Simulation summary

compound	symmetry	case	method	remark	highest zone-center phonon [cm⁻¹]	observed
tin silicide SnSi7	P-43m	(001) in-plane biaxial strain of +1%	AM05	without LO-TO splitting	468	-
germanium monotelluride	-	ultrathin sheet, under an in-plane biaxial strain of +1%	SevenNet-0 (machine-learned potential)	without LO-TO splitting	145	-
SbScS2Te	Imm2	-	DFT-PBE	without LO-TO splitting	324	-
Ag5PS4I2	Amm2	(001) in-plane biaxial strain of +1%	DFT-PBEsol	without LO-TO splitting	490	-
Hg4Se3Te	P3m1	-	SevenNet-0 (machine-learned potential)	without LO-TO splitting	155	-
CZTSe	I-42m	-	PET-MAD-S 1.6 (machine-learned potential)	without LO-TO splitting	216	Cu2ZnSnSe4 (I-4): highest zone-centre phonon 236 cm⁻¹ (powder, Raman)
hexagonal sodium antimonide	P63/mmc	uniaxially strained by +1% along [1-100]	vdW-DF-cx	without LO-TO splitting	201	-
hcp Sc	P63/mmc	-	DFT-PBEsol	without LO-TO splitting	235	highest zone-centre phonon 230.5 cm⁻¹ (inelastic neutron scattering)